We ran DD-r²SCANH on Cd₃S₃TeZn (#6) (ε_biax = +1% in the (010) plane, all other strains zero) and found that its calculated electronic band gap is 2.07 eV.

When AlNaS₂ (#15) is calculated with r2SCAN, the calculated electronic band gap is 4.18 eV.

We ran HSEsol on GaKS₃SeSi (#1) and found that its calculated electronic band gap is 4.23 eV.

We ran OFR2 on BiS₂Sc (#15) and found that its calculated electronic band gap is 0.00 eV.

We ran PBE0 on InGaAl2N4 (C2/m) and found that its calculated electronic band gap is 4.23 eV.

We ran DD-RSH-CAM on lithium strontium orthosilicate (#121) and found that its calculated electronic band gap is 8.99 eV.

We ran HSE06 on Ta3TiRh2 (P4mm) and found that its calculated electronic band gap is 0.00 eV.

When CdHg6Se7 (R3m) is calculated with AM05, the calculated electronic band gap is 0.00 eV.

We ran HSE06 on Cl₆GeK₂ (#87) and found that its calculated electronic band gap is 3.35 eV.

We ran WC on AuTi₂Zn (#139) and found that its calculated electronic band gap is 0.00 eV.

We ran GW (G₀W₀@r²SCAN) on antifluorite sodium selenide and found that its calculated electronic band gap is 3.87 eV.

When Ba2CdB2O6 (C2/m) (+1% uniaxial strain along [010]) is calculated with RS-DDH, the calculated electronic band gap is 6.20 eV.

When FeGaSi (#216) is calculated with r2SCAN, the calculated electronic band gap is 0.00 eV.

We ran PBE0 on ScGaAl2N4 (Cmmm) (+2.4% uniaxial strain along [100], other dimensions held) and found that its calculated electronic band gap is 4.03 eV.

We ran r2SCAN on BaPb₂Te₃ (#164) and found that its calculated electronic band gap is 1.61 eV.

We ran HSE06 on TaNbCo6 (Fm-3m) (+3% biaxial strain in the (110) plane) and found that its calculated electronic band gap is 0.00 eV.

When strontium orthosilicate (#139) (lattice parameters set to Ca₂SiO₄ values) is calculated with PBEsol, the calculated electronic band gap is 4.07 eV.

When CdLaLuSiO6 (R3) is calculated with BEEF-vdW, the calculated electronic band gap is 3.18 eV.

When Al₂As₃Ga (#119) (uniaxial [001] strain of +1%) is calculated with PBE0, the calculated electronic band gap is 2.71 eV.

We ran evGW0@r²SCAN on Al₂AsCuSe₂ (#119) and found that its calculated electronic band gap is 1.59 eV.

We ran HSE06 on As₃Ga₅In₂Sb₄ (#8) and found that its calculated electronic band gap is 0.44 eV.

When silicon dioxide (#14) (ε_biax = +1.5% in the (100) plane, all other strains zero) is calculated with HSE06, the calculated electronic band gap is 7.43 eV. As measured, unstrained SiO2 (amorphous) has a band gap of 8.8 eV (photoconductivity threshold taken as the gap).

When AuGaZr (#187) is calculated with PBEsol, the calculated electronic band gap is 0.00 eV.

When strontium aluminate (#62) (under 10 GPa pressure) is calculated with HSE06, the calculated electronic band gap is 6.32 eV. Experimentally, SrAl2O4 (P21) at ambient pressure has a band gap of 6.5 eV.